First-principles data

crystal & space group & case & method & remark & result & measured \\
\hline
AlSnS$_{2}$ & I4/mcm & - & MACE-MPA-0 (machine-learned potential) & - & volume 23.9 Å³ per atom & - \\
HfZrTi2Ni4Ge4 & Pm & +1.12% shear strain between [010] and [001] & HSE06 hybrid DFT & - & theoretical smallest direct gap 0.783 eV; energy relative to the unstrained cell 0.571 meV/atom; shear stress 1.047 GPa & - \\
KRuF6 & P312 & - & HLE17 & - & largest spin moment on one atom 2.211 μB & - \\
InZr4Cu & P4/mmm & - & DFT (PBEsol) & - & density of states within about 0.4 eV of the Fermi level 0.847 states/eV per atom; highest zone-centre vibration of the computed cell 208.3 cm⁻¹ & - \\
ordered Cs$_{1.5}$Rb$_{0.5}$AuP & Pm & biaxially strained by +1.5% in the (001) plane & DFT (PBEsol) & - & lowest optical phonon at the zone centre (negative if imaginary) 26.67 cm⁻¹ & - \\
Cu3Au-type Ni$_{3}$Sn & - & - & r2SCAN meta-GGA & - & lattice constant a 3.688 Å; density 9.757 g/cm³; mean distance to the nearest neighbour 2.608 Å; shortest distance from Sn to another atom 2.608 Å & a = 3.735 Å (diffraction) \\
Ga$_{3}$Al$_{2}$BAs$_{6}$ & P3m1 & biaxially strained by -0.8% in the (0001) plane & HSE06 hybrid DFT & - & volume 21.1 Å³ per atom & - \\
CsVTe$_{3}$ & C222$_{1}$ & - & DFT-LDA & - & formation energy -0.63 eV per atom & - \\
VInO$_{3}$ & R$\bar{3}$ & - & MS-B86bl & - & net magnetic moment 0.40 μB per atom & - \\
ScBiS$_{3}$ & P2$_{1}$/m & - & r2SCAN meta-GGA & - & hole mass (harmonic mean over directions) 0.674 m_e & - \\
Rb2AuCl & R-3m & - & DFT (PBEsol) & - & elastic constant C13 11.32 GPa; elastic constant C33 20.48 GPa; elastic constant C44 10.81 GPa; Poisson's ratio (Hill average) 0.296; longitudinal speed of sound in a polycrystal 2.232 km/s; transverse speed of sound in a polycrystal 1.202 km/s & - \\
ordered In$_{0.8}$Al$_{0.2}$Sb & I$\bar{4}$m2 & +2.25% shear, axes [110] and [001] & PBEsol+D3(BJ) & doubtful: the gap is so narrow that the bands may be crossed or inverted & theoretical smallest direct gap 0.116 eV & - \\
monoclinic Cu$_{2}$SiS$_{3}$ & - & ε$_{biax}$ = +3% in the (001) plane, all other strains zero & r²SCAN+D3(BJ) & - & mean electronic relative permittivity 7.774; long-wavelength refractive index (mean over directions) 2.788 & - \\
In$_{4}$Al$_{3}$P$_{6}$Bi & Cm & - & r2SCAN meta-GGA & - & density 4.480 g/cm³; mean distance to the nearest neighbour 2.449 Å; lattice constant a 13.60 Å; lattice constant b 4.131 Å; lattice constant c 12.40 Å; β of the conventional cell 95.97 ° & - \\
ScRhZn2Cd2 & Imm2 & - & mBEEF & doubtful: the cell and its end members may not have kept one structure & energy of mixing from ScRhZn4 and ScRhCd4 in the F-43m structure 45.39 meV/atom & - \\
ZnAl$_{2}$ZrN$_{4}$ & Pm & - & DFT (PBEsol) & doubtful & hole mass (harmonic mean over directions) 2.373 m_e & - \\